Simulation summary

DFT (PBEsol) predicts that silicon at the arsenic position in rhombohedral BaLi4As2 (R-3m) (1 in 14) (remark: doubtful: the moment doesn't fit the electron count, so bands are partly filled on this k-mesh) has a net spin moment of the cell of 0.554 μB and a largest spin moment on one atom of 0.125 μB.

DFT (PBEsol) predicts that the (100) facet of orthorhombic InBa2 (Pnma) (11.7 Å film) has a surface energy of 0.43 J/m2.

SevenNet-l3i5 (machine-learned potential) gives bismuth at the zirconium position (6-fold site) in orthorhombic Zr3Ge2SiN8 (Imm2) (1 in 6) (remark: doubtful: it relaxed to a cell whose proportions differ from the given one's by over 8%) a substitution energy of 5.38 eV.

DFT (r2SCAN) gives orthorhombic PtCoFe2B2 (Fmm2) a density of states within about 0.4 eV of the Fermi level of 0.541 states/eV per atom, a spin polarisation near the Fermi level of -55.40 % and a largest spin moment on one atom of 2.620 μB.

optPBE-vdW gives tetragonal TiY8 (I4/mmm) a density of states within about 0.2 eV of the Fermi level of 1.579 states/eV per atom.

DFT (PBEsol) predicts that tetragonal SnCd4Se5 (I4/mmm) has a volume of 23.0 Å³/atom.

r2SCAN+rVV10 gives the (010) facet of monoclinic La6NO5 (C2/m) (10.9 Å film) a density of states within about 0.2 eV of the Fermi level of 0.618 states/eV per atom.

Experimentally, ZrI2 (P21/m) has a volume of 31.61 Å³/atom (diffraction). PET-MAD-S 1.6+D3(BJ) (machine-learned potential) gives α-zirconium diiodide a volume of 31.9 Å³/atom.

N12-SX predicts that K2NiF4-type ZrBa2O4 has a theoretical widest gap near the Fermi level of 4.787 eV and a theoretical gap between filled and empty levels of 4.787 eV.

hybrid DFT (HSE06) gives the (11-20) surface of ScAg2InO4 (P-3m1) (8.1 Å film) an ionization energy of 5.62 eV.

vdW-DF3-opt1 predicts that orthorhombic PdMgCa (Pnma) has a density of states within about 0.4 eV of the Fermi level of 0.414 states/eV per atom.

WC predicts that nickel at the rhodium position (12-fold site) in monoclinic Rh9Sc2La (C2/m) (1 in 27) has a density of states within about 0.4 eV of the Fermi level of 1.014 states/eV per atom.